With r2SCAN, we obtain for AcFeN2 (No. 152) an atomic volume of 15.8 Å^3/atom. Calculations on InPa(BO3)2 (C2/c) with r2SCAN yield an atomic volume of 13.5 Å^3/atom. Calculations on Ba4CaIr3O12 (No. 12) with r2SCAN yield an atomic volume of 14.7 Å^3/atom. With r2SCAN, we obtain for Ba8RhAu2In (P2/m) an atomic volume of 49.5 Å^3/atom. With r2SCAN, we obtain for LaYbZn2 (Fm-3m) an atomic volume of 24.7 Å^3/atom. With r2SCAN, we obtain for Hf2Mg3 (No. 166) an atomic volume of 22.7 Å^3/atom. With r2SCAN, we obtain for Ho5Pt3 (No. 193) an atomic volume of 23.1 Å^3/atom. Calculations on Cl6CrCsZn (No. 149) with r2SCAN+U+rVV10 yield an atomic volume of 29.0 Å^3/atom. Calculations on Y8Sb3Te4S (R-3m) with r2SCAN+rVV10 yield an atomic volume of 28.3 Å^3/atom. Calculations on GaO8PaV2 (No. 65) with r2SCAN yield an atomic volume of 11.2 Å^3/atom. Calculations on Al7Au2Y3 (No. 65) with r2SCAN yield an atomic volume of 20.2 Å^3/atom. Calculations on FeNpO4 (P21/c) with r2SCAN+U yield an atomic volume of 12.9 Å^3/atom. Calculations on InPd4Sb3Sr2 (No. 115) with r2SCAN yield an atomic volume of 23.2 Å^3/atom. With r2SCAN+rVV10, we obtain for Bi2LaY2 (No. 127) an atomic volume of 30.9 Å^3/atom. Calculations on MgAg7Zn4 (P-1) with r2SCAN yield an atomic volume of 16.2 Å^3/atom. With r2SCAN, we obtain for Co2LaZn (No. 51) an atomic volume of 18.0 Å^3/atom. With r2SCAN, we obtain for Cu3InSe4 (No. 121) an atomic volume of 22.2 Å^3/atom. With r2SCAN, we obtain for Th2Ni17-type Gd2Zn17 an atomic volume of 15.6 Å^3/atom. Measurements on Gd2Zn17 (R-3m) find a volume of 16.19 Å³/atom (diffraction). Calculations on Y2MgFe (P4/mmm) with r2SCAN yield an atomic volume of 24.6 Å^3/atom. Calculations on AlGa8Mg6 (No. 148) with r2SCAN yield an atomic volume of 19.7 Å^3/atom. With r2SCAN, we obtain for FeNi14Rh (Amm2) an atomic volume of 10.9 Å^3/atom. Calculations on Ge3Mn5Y (No. 63) with r2SCAN yield an atomic volume of 17.3 Å^3/atom. Calculations on Ag8Ga3In2 (No. 10) with r2SCAN yield an atomic volume of 18.4 Å^3/atom. Calculations on CrSi3Ta4 (No. 140) with r2SCAN yield an atomic volume of 15.1 Å^3/atom.